Simulation summary

rVV10 run on NbSnS2Se2 (P-3m1, #164) finished: ΔE_f = -0.62 eV per atom
HSE06 run on Hf4N2AsTe (P-6m2, #187) finished: ΔE_f = -1.20 eV per atom
SCAN+rVV10 run on InGaAlN3 (P3m1) finished: theoretical minimum direct band gap = 1.126 eV
r²SCAN+D4 run on AgBa2TlI6 (R3, #146), lattice fixed to that of KBa2TlI6 finished: theoretical bandgap = 3.32 eV
PBEsol run on Be2Zn2Te3S (Pm, #6) finished: conduction-band effective mass = 0.31 m_e
PBEsol run on HfIrGe (P-6m2, #187) finished: bulk modulus = 204 GPa
PBEsol run on PdAuAgSn2 (P3m1, #156) finished: ΔE_f = -0.18 eV per atom
r²SCAN+D4 run on Rb2Ag2ThO4 (C2/m, #12) finished: static ε_r = 9.9
HSE06 run on LuCo2Ge2 (I4/mmm, #139), +3% [001] uniaxial strain finished: frequency of the lowest Γ-point optical mode (negative values denote imaginary frequencies) = 102.5 cm⁻¹
LDA run on GaAlPAs (R3m, #160), -2% [0001] uniaxial strain finished: volume = 20.8 Å³/atom
MACE-MPA-0 (machine-learned potential) run on Li2Tl2STe3 (C2), -0.5% biaxial strain in the (001) plane finished: E(ε) − E(0) = 0.170 meV atom⁻¹, average in-plane stress (tensile positive) = -0.172 GPa
vdW-DF3-opt2 run on CdSnGe2O6 (R3, #146) (remark: doubtful: it relaxed to a cell whose proportions differ from the given one's by over 8%) finished: volume = 12.9 Å³/atom
r²SCAN+D3(BJ)-ATM run on TlGaF6 (R-3, #148) (remark: without LO-TO splitting) finished: highest-frequency Γ mode without LO–TO splitting = 596 cm⁻¹
TM run on L10 CoPt (P4/mmm), +1% uniaxial strain along [001] finished: magnetic moment per atom = 1.13 μ_B/atom [experiment: unstrained CoPt (P4/mmm): net moment = 1.2 μB/atom]
PBEsol run on Cs3AuBr2 (I4/mmm, #139) finished: bulk modulus = 12 GPa
MS0 run on TiSi4C5 (I-4, #82), (001) biaxial strain, ε = +3.6% finished: E(ε) − E(0) = 29.02 meV atom⁻¹, average in-plane stress (tensile positive) = 11.46 GPa